DFT-PBEsol run on cubic ordered GaAs0.75P0.25 (P-43m) finished: calculated band gap = 0.74 eV; vs experiment: GaAs0.75P0.25 (alloy, F-43m): band gap = 1.72 eV (film, photoluminescence)
DFT-HSE06 run on CaMgPH (R-3m), +2% biaxial strain in the (11-20) plane finished: calculated band gap = 2.09 eV
HISS run on monoclinic scandium gallium silicide Sc4Ga5Si3 (Cm) finished: calculated band gap = 0.00 eV
DFT-HSE06 run on tetragonal sodium bismuth titanium oxide NaBiTi2O6 (P4mm) finished: calculated band gap = 3.90 eV; vs experiment: NaBiTi2O6 (alloy, R3c): band gap = 3.26 eV (diffuse reflectance)
DFT (LDA) run on PbHg4Se2Te3 (R3m) finished: calculated band gap = 0.00 eV
DFT-r2SCAN run on NaIrF6 (R-3) (remark: doubtful: the run may have ended in a false, metastable or unconverged electronic or spin state) finished: calculated band gap = 0.00 eV
DFT-HSE06 run on orthorhombic potassium tantalum oxide KTaO3 (Cmmm) finished: calculated band gap = 3.66 eV; vs experiment: KTaO3 (cubic perovskite, Pm-3m): band gap = 3.57 eV (electroreflectance)
HSE06+D3(BJ) run on trigonal ordered Ge0.5Sn0.5S1.5Te0.5 (P3m1), -1% biaxial strain in the (0001) plane finished: calculated band gap = 0.00 eV
r²SCAN+D3(BJ) run on triclinic In2GaP2Sb (P1) finished: calculated band gap = 0.36 eV
GW (G₀W₀@HSE06) run on In2GaAl2P5 (I-4m2) finished: calculated band gap = 2.26 eV
DFT-HSE06 run on B1 ScAs finished: calculated band gap = 0.00 eV; vs experiment: band gap = 0 eV (metallic, no gap)
DFT-r2SCAN run on rhombohedral rubidium chromium sulfide RbCrS2 (R3m), +1% biaxial strain in the (10-10) plane finished: calculated band gap = 1.76 eV
sX-LDA run on monoclinic lanthanum niobium sulfide LaNbS4 (P2/c) finished: calculated band gap = 1.38 eV
sX-LDA run on rhombohedral lead tin selenide Pb5Sn3Se8 (R-3m) (remark: doubtful: the gap is so narrow that the bands may be crossed or inverted) finished: calculated band gap = 0.06 eV
DD-RSH-CAM run on rhombohedral Cu3NbSe3Te (R3m) finished: calculated band gap = 2.24 eV
DFT-PBEsol run on monoclinic ordered YAl0.5Ga0.5N2 (C2/m) finished: calculated band gap = 1.00 eV